Compound	Space group	System	observed	Functional	Remark	Largest spin moment on one atom [μB]
Cu2CoNiF6	R-3	-	-	r²SCAN	-	2.570
cubic Ba2GdSbO6	Fm-3m	-	-	GGA-PBEsol	-	6.891
Pb2ZrRuO6	R3m	at 8 GPa	-	HSE	-	1.154
monoclinic hafnium vanadium sulfide HfVS4	P2_1/m	-	-	HSE	-	1.220
orthorhombic rubidium sodium chromium oxide RbNa2CrO3	Pnma	-	-	PBE+U	-	2.980
tetragonal Ba2PVO6	P4/mmm	-	-	HSE	-	1.496
tetragonal vanadium oxide VO2	I4_1/amd	-	-	HSE	-	0.841
LaVO3	Pm-3m	-	LaVO3 (phase not stated): ordered moment 1.3 μB (for V, C-type antiferromagnetic phase, approximate)	HSEsol	not the ground state; doubtful	1.772
orthorhombic V8Cr2O15F5	Amm2	-	-	PBE+U	-	2.930
trigonal Nd2O2Se	P-3m1	-1% biaxial strain in the (0001) plane	-	r²SCAN	-	2.678
CeAgCuGe2	I-4m2	-	-	GGA-PBEsol	-	0.718
hexagonal manganese telluride MnTe	P6_3/mmc	-	ordered moment 4.62 μB (for Mn, at 2 K, by neutron diffraction, on a single crystal)	r²SCAN	-	4.106
monoclinic H4CuO2Cl2	C2/m	-	-	GGA-PBEsol	not the ground state; doubtful	0.606
hexagonal europium silver copper antimonide Eu2AgCuSb2	P-6m2	-	-	GGA-PBE	-	7.016
Na2CrV3O8	P1	-	-	PBE+U	-	3.650
monoclinic SrFeGe2O6	C2/c	-	-	PBE+U	-	3.760